Calculated properties

GGA-PBEsol gives ordered Ba₁.₅Sr₀.₅ZrSnO₆ [I4mm, #107] a volume of 14.2 Å³ per atom.
r²SCAN predicts that Ti₃Pt₂NiGe₃ [I4̄m2, #119] ((001) in-plane biaxial strain of +1.2%) has a strain normal to the (001) plane of -1.272 %.
MACE-MPA-0 (machine-learned potential) predicts that ordered Sn₀.₅Si₀.₅O₂ [C2, #5] has a volume of 18.8 Å³ per atom.
GLLB-SC gives zinc-blende GaN [F4̄3m, #216] a calculated band gap of 3.01 eV. When it is measured, the band gap is 3.3 eV (zincblende, low temperature).
PBE+U gives MnB₂O₄F [P3₂, #145] a formation energy of -2.57 eV per atom.
PET-OMat-S (machine-learned potential) predicts that SnGeC3 [R3m] has a formation energy of 0.97 eV per atom.
PBEsol+D3 predicts that Bi₂SbTe₃ [P3m1, #156] (remark: doubtful: it includes the strain energy of another functional's geometry) has a formation energy of -0.18 eV per atom.
GGA-PBE gives PbSi₇C₄Ge₄ [P3m1, #156] (at a pressure of 5 GPa) a density of states within about 0.4 eV of the Fermi level of 0.276 states/eV per atom.
WC predicts that ordered BiIn₀.₅Ga₀.₅O₃ [P6̄m2, #187] has a hole mass (harmonic mean over directions) of 1.345 m_e.
optB88-vdW gives ordered Ti₀.₅Zr₀.₅SSe [P3̄m1, #164] (remark: doubtful) a density of states within about 0.2 eV of the Fermi level of 0.214 states/eV per atom.
HSE06@PBE predicts that ordered Sn₀.₅Si₀.₅Se₂ [C2, #5] ((010) in-plane biaxial strain of -1.5%) has a calculated smallest direct gap of 1.734 eV.
r²SCAN gives HfPb₄Ge₅ [I4̄, #82] a volume of 31.2 Å³ per atom.
rSCAN gives InS [P63/mmc] a calculated smallest direct gap of 1.238 eV. In experiments on InS (orthorhombic, Pnnm), the smallest direct gap is 2.58 eV (single crystal, 10 K, optical absorption).
PET-OMat-S (machine-learned potential) predicts that ScMnCo [Imma] (remark: not the ground state) has a volume of 13.8 Å³ per atom.
GGA-PBEsol predicts that Si5C3 [P-43m] (-1.5% biaxial strain in the (001) plane) has a calculated band gap of 0.00 eV.
rVV10 gives AlB₂N₃ [Fmm2, #42] (at a pressure of 3 GPa) a lowest optical phonon at the zone centre (negative if imaginary) of -77.24 cm⁻¹.
MEAM (force field) predicts that MnCo2 [P-3m1] has a volume of 11.3 Å³ per atom.
Tersoff (force field) predicts that ordered Ge₀.₂Si₀.₈ [R3̄m, #166] ((0001) in-plane biaxial strain of -0.5%) has an energy relative to the unstrained cell of 0.681 meV/atom and a mean in-plane stress, positive in tension of -1.065 GPa.
GLLB-SC predicts that Na4AgCl5 [Immm] (-1.5% uniaxial strain along [010]) has an electron effective mass of 0.64 electron masses.
PBE+D3(BJ) predicts that trigonal Te (uniaxially strained by +3% along [11̄00]) has a lattice constant a of 4.401 Å, a lattice constant c of 5.919 Å, a density of 6.522 g/cm³, a mean distance to the nearest neighbour of 2.907 Å, a shortest distance from Te to its first shell of neighbours of 2.904 Å and a longest distance from Te to its first shell of neighbours of 2.914 Å. Measurements on unstrained Te (rhombohedral, P3121) find a density of 6.232 g/cm³. Measurements on unstrained Te (trigonal, P3121) find a = 4.46, c = 5.95 Å.
DFT-LDA gives CO2 [I-4m2] a volume of 7.8 Å³ per atom. In experiments on CO2 (Pa-3), the volume is 14.82 Å³/atom (150 K, diffraction).
mBJ gives δ-V2O5 [C2/c] a calculated smallest direct gap of 2.143 eV. In the lab, V2O5 (Pmmn) shows a smallest direct gap of 2.3 eV (powder, diffuse reflectance).
GW (G0W0@PBE) gives tetragonal perovskite BaTiO₃ (at a pressure of 7.5 GPa) a calculated band gap of 3.26 eV. As measured, BaTiO3 (P4mm) at ambient pressure has a band gap of 3.1 eV (powder, diffuse reflectance).
HSE predicts that InAl₂P₃ [P3m1, #156] has a calculated band gap of 1.97 eV.